DFT results

At the r²SCAN level, Ba₂LuBiO₆ (space group No. 148) shows a number of electrons in occupied 6s states per Bi atom of 0.9, an occupied Bi 6s band centre relative to the VBM of -8.44 eV, a number of electrons in occupied 6p states per Bi atom of 1.1, an occupied Bi 6p band centre relative to the VBM of -3.85 eV, a number of electrons in occupied 2p states per O atom of 5.1 and an occupied O 2p band centre relative to the VBM of -1.60 eV. At the r2SCAN with spin–orbit coupling level, Mn₂CoRu (space group No. 123) shows a magnetocrystalline anisotropy constant of 0.58 MJ/m³, an anisotropy energy E_ani of 0.060 meV per magnetic atom, a μ₀H_a of 0.85 T, a magnetic hardness parameter κ of 0.50, a BH_max limit of 573 kJ/m³ and a spin magnetization of 1.70 T. At the r2SCAN+U level, NaCo(SO₄)₂ (space group No. 12) shows a magnitude of e²qQ/h at the Co site of 196 MHz, a Co NQR frequency ν_NQR (highest line) of 41.9 MHz, a sulfur electric field gradient (Vzz) of -2.96 ×10²¹ V/m², a S-site field-gradient asymmetry parameter of 0.27, a magnitude of e²qQ/h at the S site of 4.96 MHz and a S NQR frequency ν_NQR (highest line) of 2.51 MHz. According to r2SCAN+rVV10, Sr2AgAuBi2 (space group P3m1) has a Sr 4d partial density of states at the Fermi level per eV per Sr atom of 0.014, an Ag 4d partial density of states at the Fermi level per eV per Ag atom of 0.006, an Au 5d partial density of states at the Fermi level per eV per Au atom of 0.014, a Bi 6s partial density of states at the Fermi level per eV per Bi atom of 0.005 and a Bi 6p partial density of states at the Fermi level per eV per Bi atom of 0.051. According to r²SCAN, NaIn(PO₄)F (space group No. 15) has a DOS effective mass md* of the conduction band of 0.50 mₑ, an effective conduction band density of states (300 K) of 9e+18 cm^-3, an energy distance from the lowest conduction band to the next of 2.36 eV, a valence-band hole effective mass of 4.6 mₑ, a mh* (DOS) of 7.9 mₑ and a valence band effective density of states Nv at room temperature of 5.6e+20 cm^-3. According to r2SCAN+rVV10, indium sulfide (space group No. 44) has a bulk modulus B0 of 30 GPa. In experiments on In2S3 (I41/amd), the bulk modulus is 63 GPa (powder, high-pressure X-ray diffraction). At the r²SCAN level, Gd₄PdGa₁₂ (space group No. 229) shows a number of electrons in occupied 5d states per Gd atom of 2.4, an occupied Gd 5d band center relative to the Fermi level of -2.71 eV, a number of electrons in occupied 4f states per Gd atom of 7.0, an occupied Gd 4f band center relative to the Fermi level of -5.23 eV, a number of electrons in occupied 4d states per Pd atom of 9.2 and an occupied Pd 4d band center relative to the Fermi level of -3.79 eV. According to r²SCAN, Ba₂PdCuP₂ (space group No. 187) has an elastic stiffness C11 of 125 GPa, an elastic stiffness C12 of 54.6 GPa, an elastic stiffness C13 of 35.7 GPa, an elastic stiffness C33 of 114 GPa and an elastic stiffness C44 of 34.0 GPa.